Computed values

compound & space group & case & theory & remark & calculated band gap [eV] & measured \\
\hline
RhBiSe & P213 & on the lattice of RhSbSe & r2SCAN meta-GGA & - & 0.51 & - \\
ordered MgS0.5Te0.5 & Pmn21 & at 1.5 GPa & DFT (PBEsol) & - & 1.90 & - \\
LaPd2Al3 & P6/mmm & - & DFT-LDA & - & 0.00 & band gap 0 eV (a metal, no gap) \\
calcium telluride & P63/mmc & - & HSE12 & - & 2.73 & CaTe (Fm-3m): optical gap 4.1 eV \\
Ba2Au2CoO2Se2 & I4/mmm & - & HSE06 hybrid DFT & doubtful: it relaxed to a cell whose proportions differ from the given one's by over 8% & 0.71 & - \\
arsenic selenide & C2/m & -0.5% uniaxial strain along [010] & PBE0 & - & 1.62 & unstrained As2Se3 (amorphous): optical gap 1.76 eV (298 K, Tauc gap) \\
perovskite potassium zinc fluoride & - & - & HSE06 hybrid DFT & - & 6.27 & - \\
zinc silicon arsenide & R3m & at 1.5 GPa & HSE06 hybrid DFT & - & 0.00 & ZnSiAs2 (chalcopyrite, I-42d) at ambient pressure: band gap 1.7 eV (300 K, direct) \\
RhAl3 & Cmcm & - & BEEF-vdW & - & 0.00 & - \\
ordered Sc0.75In0.25N & Cmmm & +1.5% biaxial strain in the (001) plane & DSH & - & 2.01 & - \\
magnesium hexafluorostannate & R-3 & - & HSE06 hybrid DFT & - & 7.77 & - \\
CaTl2Cl4 & C2/m & - & WC & - & 3.46 & - \\
CsRbCaThSe4 & P2/m & - & HSE06 hybrid DFT & - & 2.77 & - \\
BaNiZnF6 & P312 & - & rMS-RPBEl & - & 3.11 & - \\
V2Fe & Fddd & - & DFT (PBEsol) & - & 0.00 & - \\
Sr5Ga & P4/mmm & on the lattice of Ca5Ga & HSE06 hybrid DFT & - & 0.00 & - \\
W2O2ClF5 & C2/m & - & HSE06 hybrid DFT & - & 0.00 & - \\
Sc3S2 & R-3m & +2.4% uniaxial strain along [0001], other dimensions held & HSE06 hybrid DFT & - & 0.00 & - \\
CdAlSbTe & R3m & on the lattice of ZnAlSbTe & evGW0@r2SCAN & - & 2.39 & - \\
Sc3VO4Cl4 & Fmm2 & - & r2SCAN+D3(BJ)-ATM & - & 1.17 & - \\
AgIn2AsS2 & I-4m2 & - & DFT (PBEsol) & - & 0.00 & - \\
SrCuP & P-6m2 & - & r2SCAN meta-GGA & - & 0.00 & - \\
Rb3ReO4 & I-42m & on the lattice of Cs3ReO4 & DFT (PBEsol) & - & 1.74 & - \\
Nb3Mo3SnGe & R3 & - & LDA+SOC & - & 0.00 & - \\